First-principles data

Compound; Symmetry; System; Theory; Remark; Result; experiment
Rh2InSn; P4/mmm; -; DFT (r2SCAN); -; atomic volume 16.7 Å³/atom; -
Ti3Te2Se; R32; -; hybrid DFT (HSE06); without LO-TO splitting; highest Γ-point phonon frequency 299 1/cm; -
KNbO3; Amm2; -; r2SCAN+D3(BJ)-ATM; -; calculated smallest direct gap 3.345 eV; -
tetragonal CrAl3; #139; -; DFT (r2SCAN); "not the ground state; without LO-TO splitting"; highest Γ-point phonon frequency 367 1/cm; -
monoclinic HfZr2SSe5; #8; -; B3PW91; -; calculated E_gap 1.56 eV; -
In2Ga2SSe3; Pm; -1% biaxial strain in the (001) plane; r2SCAN+D3(BJ); -; atomic volume 25.8 Å³/atom; -
tetragonal Mg2SSe; #115; -; hybrid DFT (HSE06); -; calculated smallest direct gap 1.909 eV; -
tetragonal VPdPt2; #123; -; WC; doubtful: it includes the strain energy of another functional's geometry; ΔE_mix vs. Pm-3m VPt3 and Pm-3m VPd3 -17.28 meV/atom; -
tetragonal CaAg4Zn2; #139; -; hybrid DFT (HSE06); -; heat of formation -0.17 eV per atom; -
rhombohedral Cd2Hg3Te5; #160; -1% (0001) biaxial strain; DFT (r2SCAN); without LO-TO splitting; highest Γ-point phonon frequency 153 1/cm; -
orthorhombic HfNb3C2N2; #47; -; PET-MAD-S 1.6 (machine-learned potential); -; atomic volume 11.3 Å³/atom; -
LaRh2B2O; I4/mmm; -; DFT-PBEsol; -; "C33 318.3 GPa; C44 91.98 GPa; Poisson's ratio ν_H in the Hill approximation 0.297; longitudinal wave velocity of the polycrystalline aggregate 6.281 km/s; transverse acoustic velocity v_T in polycrystalline form 3.373 km/s; θ_D from elastic constants 484.4 K"; -
monoclinic AlNbO4; #13; -; DFT (LDA); -; atomic volume 9.7 Å³/atom; -
Ca2Zn3Se4Te; Imm2; -; DFT (r2SCAN); -; heat of formation -1.18 eV per atom; -
Sn2S2SeTe; P3m1; +1% uniaxial strain along [1-100], other dimensions held; rVV10; -; lowest Γ-point phonon frequency excluding acoustic modes (imaginary reported as negative) 23.69 1/cm; -
delafossite CuAlO2; R-3m; -2% uniaxial strain along [0001]; DFT (r2SCAN); -; "length of lattice vector a 2.857 Å; lattice parameter c 16.63 Å; ρ 5.191 g/cc; mean NN distance 1.850 Å; shortest Cu nearest-neighbour distance 1.834 Å; distance from Cu to its farthest first-shell neighbor 1.834 Å"; "unstrained CuAlO2 (R-3m): a = 2.856, c = 16.94 Å (295 K, powder X-ray diffraction); unstrained CuAlO2 (delafossite, R-3m): density = 5.06 g/cm³"